GaBN2 [#156] was studied in PET-OMAD-S (machine-learned potential), where its elastic stiffness constant C44 equals 130.2 GPa, its ν (Hill average) equals 0.274, its hardness (Vickers, empirical estimate) equals 19.36 GPa, its vL (polycrystal) equals 8.860 km s⁻¹, its shear sound speed (polycrystalline) equals 4.942 km s⁻¹ and its elastic-constant Debye temperature TD equals 800.0 K.

Within SevenNet-l3i5 (machine-learned potential), cerium lanthanum tantalum sulfide (CeLaTa2S2) [#99] (remark: without LO-TO splitting) is found to have a highest-frequency Γ mode without LO–TO splitting of 225 cm^-1.

Sr4As2O [#139] (uniaxially strained by -1.5% along [110]) was studied in PBEsol, where its calculated VBM–CBM gap equals 1.08 eV.

orthorhombic barium metatitanate ((001)-plane biaxial strain: +3%) was studied in PBEsol (remark: doubtful), where its E_strained − E_unstrained equals 22.27 meV per atom.

Within revPBE, GaB2As3 [#44] ((001)-plane biaxial strain: +1%) is found to have a V/N of 17.6 Å3/atom.

A sheet of ZrSnSe4 was studied in PW91, where its work function φ equals 5.94 eV.

Within GFN1-xTB (tight binding), tungsten molybdenum vanadium sulfide (WMo2VS8) [#25] (remark: doubtful: it relaxed to a cell whose proportions differ from the given one's by over 8%) is found to have a V/N of 16.9 Å3/atom.

Within WC, a sheet of indium gallium telluride (InGaTe2) (remark: doubtful) is found to have a VBM depth below vacuum of 5.40 eV.

Within GFN1-xTB (tight binding), B5N3As2 [#44] (remark: without LO-TO splitting) is found to have a highest-frequency Γ mode without LO–TO splitting of 987 cm^-1.

the Ca-Mg-Ta compound CaMg4Ta [#187] was studied in revPBE, where its near-Fermi-level density of states (DOS, window half-width ≈ 0.4 eV) equals 0.829 states/eV per atom.

Within PBEsol, Au5Cu3Sn8 [P2/m] (+1% uniaxial strain along [001]) is found to have a lattice constant a of 7.434 angstrom, a lattice constant b of 4.204 angstrom, a length of lattice vector c of 10.74 angstrom, a theoretical density of 10.52 g cm⁻³, an average distance from each atom to its closest neighbor of 2.696 angstrom and a distance from gold to the closest atom in its first coordination shell of 2.584 angstrom.

RuCo2Si6 [P-3m1] was studied in SevenNet-l3i5 (machine-learned potential), where its Hill-averaged shear modulus GH equals 22.59 GPa, its Hill Young's modulus EH equals 64.84 GPa, its elastic stiffness constant C11 equals 187.9 GPa, its elastic stiffness constant C12 equals 144.7 GPa, its elastic stiffness constant C13 equals 152.5 GPa and its elastic stiffness constant C33 equals 228.5 GPa.

When NiS (hexagonal NiAs-type, low-temperature phase, P63/mmc) is measured, the band gap is 0.15 eV (single crystal, optical reflectivity). Within PBE, NiS (nickel sulphide) [#166] is found to have a calculated VBM–CBM gap of 0.00 eV.

Within PBEsol, yttrium gallium nitride (YGa2N3) [#8] (at a pressure of 2.5 GPa) is found to have a d_max from Ga to its first coordination shell of 2.067 angstrom and a relative volume change of -1.700 %.

Al2In4P3As3 [#8] was studied in HSE06+D4, where its calculated direct gap Eg,dir equals 1.565 eV.

Within HSE06, CdI2-type germanium disulphide is found to have a calculated direct gap Eg,dir of 2.054 eV.

Within PBE, rock-salt gallium monophosphide is found to have a near-Fermi-level density of states (DOS, window half-width ≈ 0.2 eV) of 0.557 states/eV per atom, an average electron speed at the Fermi level of 7.996 10⁵ m/s and a ΔE relative to the ZB phase of 410.4 meV per atom.

tungsten titanium oxide (WTiO4) [#14] was studied in PBE, where its near-Fermi-level density of states (DOS, window half-width ≈ 0.4 eV) equals 0.554 states/eV per atom.

the Fe-Co-Ni compound Fe2CoNi [#225] was studied in EAM (force field), where its Hill-averaged shear modulus GH equals 54.35 GPa, its Hill Young's modulus EH equals 146.2 GPa, its elastic stiffness constant C11 equals 177.8 GPa, its elastic stiffness constant C12 equals 146.3 GPa, its elastic stiffness constant C44 equals 116.2 GPa and its ν (Hill average) equals 0.345.

Within rev-vdW-DF2, PdIrGeSi [#6] is found to have a near-Fermi-level density of states (DOS, window half-width ≈ 0.2 eV) of 0.191 states/eV per atom.

Within PW91, Ta3Si3C5 [Cm] (+3% biaxial strain in the (001) plane, other dimensions held) is found to have a near-Fermi-level density of states (DOS, window half-width ≈ 0.4 eV) of 0.221 states/eV per atom.

Within rSCAN, NaPSeTe [P3m1] (at 3 GPa) is found to have a calculated direct gap Eg,dir of 0.173 eV.

Within vdW-DF, MgLi2 [Fd-3m] is found to have a V/N of 20.1 Å3/atom.

lithium gold phosphide (Li2AuP) [#63] was studied in PBE+D3, where its lowest optical phonon frequency at Γ (imaginary shown as negative) equals -65.59 cm^-1.